Simulation summary

formula & space group & system & functional & remark & computed band gap [eV] & observed \\
\hline
Pt$_{2}$Co$_{4}$Fe$_{2}$Mn & P3m1 & biaxial ε$_{∥}$ = -1%, (0001) plane & HISS & - & 0.00 & - \\
Si$_{3}$Ge$_{6}$C & R3m & -2% uniaxial deformation along [0001] & r²SCAN & - & 0.00 & - \\
SrAu2Al2 & P4/nmm & - & HSE06 & - & 0.00 & - \\
InScY$_{6}$N$_{8}$ & P2/m & +0.8% uniaxial deformation along [100] & GW (G0W0@PBEsol) & - & 1.12 & - \\
GdH$_{3}$ & P6$_{3}$/mmc & (0001)-plane biaxial strain: +2%, cell clamped out of plane & r²SCAN & - & 0.00 & GdH3 (P-3c1): optical gap = 2.55 eV (at an unstated temperature, by optical transmission, on a film) \\
BiBaPO$_{6}$ & P312 & - & DD-r2SCANH & - & 3.68 & - \\
CaGe$_{4}$O$_{9}$ & C2 & biaxial ε$_{∥}$ = -1%, (010) plane & HSE06 & - & 5.20 & - \\
PdGeS$_{2}$Se & C2/m & biaxial ε$_{∥}$ = +1.5%, (010) plane & HSE06 & - & 2.14 & - \\
CdFeLa$_{2}$O$_{6}$ & R$\bar{3}$ & - & HSE06 & doubtful: the run may have ended in a false, metastable or unconverged electronic or spin state & 2.30 & - \\
PbSrSSe & R3m & fixed SrCaSSe cell & B1WC & - & 2.25 & - \\
C$_{14}$H$_{14}$N$_{4}$O$_{6}$ & P$\bar{1}$ & at 3 gigapascals & evGW@r2SCAN & - & 5.14 & - \\
Ga$_{2}$ZnBaGe & I$\bar{4}$m2 & - & PBEsol & - & 0.00 & - \\
Sn$_{3}$Mg$_{3}$Se$_{4}$Te$_{2}$ & C2/m & - & PBEsol & - & 0.00 & - \\
CH$_{3}$Cl & Cmc2$_{1}$ & - & HSE06+D3 & - & 7.21 & - \\
Pb$_{2}$NiSr & Cmcm & at 3 gigapascals & r²SCAN & - & 0.00 & - \\
In$_{5}$P$_{2}$N$_{2}$Sb & C2 & - & PBEsol & - & 0.00 & - \\